At the HSEsol level, ordered In$_{0.75}$Ga$_{0.25}$As$_{0.5}$Sb$_{0.5}$ [Cm] (+1.2% (010) biaxial strain) shows a theoretical energy gap of 0.00 eV.

At the GGA-PBEsol level, SnGe2SiO8 [P2/m] (-0.5% biaxial strain in the (001) plane) shows a theoretical energy gap of 1.79 eV.

According to HSE, BaCaHf2O6 [Pm] has a theoretical energy gap of 5.07 eV.

According to revPBE+D3(BJ), SrPBr [I4mm] (using the SrPCl cell parameters) has a theoretical energy gap of 0.00 eV.

At the PBE+D3(BJ) level, γ-gallium selenide [R3m] (-1.6% (0001) biaxial strain) shows a theoretical energy gap of 1.14 eV. Experimentally, unstrained GaSe (R3m) has a band gap of 2.01 eV (295 K, photoluminescence peak).

At the GGA-PBEsol level, ordered Sc$_{0.25}$Ga$_{0.5}$Al$_{0.25}$N [Pm] shows a theoretical energy gap of 2.63 eV.

According to DFT-LDA, a sheet of SbVSe$_4$ (ΔL/L$_0$ = +1.6% along the in-plane direction orthogonal to a shortest lattice vector, other dimensions clamped) has a theoretical energy gap of 0.00 eV.

At the HSEsol level, a sheet of ordered Ta$_{0.5}$Nb$_{0.5}$Te$_2$ shows a theoretical energy gap of 0.00 eV.

According to GGA-PBE, Ta$_2$MoHg [Fm$\bar{3}$m] (at 12 GPa) has a theoretical energy gap of 0.00 eV.

At the MS2 level, L12 Pt3Fe [Pm-3m] (remark: not the ground state) shows a theoretical energy gap of 0.00 eV.

According to rev-vdW-DF2, Hf$_2$TaSe$_6$ [P$\bar{3}$m1] has a theoretical energy gap of 0.00 eV.

At the PBE+D3(BJ) level, ordered CdS$_{0.5}$Se$_{0.25}$Te$_{0.25}$ [Pm] (at 1.5 GPa) shows a theoretical energy gap of 0.30 eV.

According to LDA (VWN), BaGa$_2$ZrO$_6$ [P4/mmm] has a theoretical energy gap of 1.56 eV.

At the PBE0@PBE level, CsAlSeTe [Fmmm] (ε_[010] = +3%, uniaxial) shows a theoretical energy gap of 3.72 eV.

According to DFT-LDA, Ru$_4$Cu$_3$Al$_3$ [C2/m] has a theoretical energy gap of 0.00 eV.

At the TPSS level, brownmillerite Sr$_2$In$_2$O$_5$ shows a theoretical energy gap of 1.13 eV.

At the PW91 level, chalcopyrite copper aluminum disulfide (ε_[100] = +4.5%, uniaxial) shows a theoretical energy gap of 1.58 eV. When unstrained CuAlS2 (I-42d) is measured, the band gap is 3.5 eV (optical absorption and thermoreflectance).

According to SCAN, a sheet of ordered Ge$_{0.5}$Sn$_{0.5}$I$_2$ has a theoretical energy gap of 2.10 eV.

According to PBE+SOC, InBPAs [Pmm2] has a theoretical energy gap of 0.00 eV.

According to MS2, Cs5Cd2As3 [I4/mmm] has a theoretical energy gap of 0.00 eV.

At the SCAN level, cubic zinc telluride (+0.75% (001) biaxial strain) shows a theoretical energy gap of 1.58 eV. Measurements on unstrained ZnTe (F-43m) find a band gap of 2.26 eV.

According to HSE06@PBE, InAlO3 [R32] (-1.5% biaxial strain in the (0001) plane) has a theoretical energy gap of 4.41 eV.

According to GGA-PBEsol, 6H-silicon carbide (initial space group P63mc) has a theoretical energy gap of 1.91 eV. Measurements on it find a band gap of 3.0 eV (6H, 300 K).

At the SCAN level, ordered Hf$_{0.5}$Zr$_{0.5}$O$_2$ [P$\bar{4}$m2] (+1.5% (001) biaxial strain, out-of-plane dimension fixed) shows a theoretical energy gap of 4.54 eV.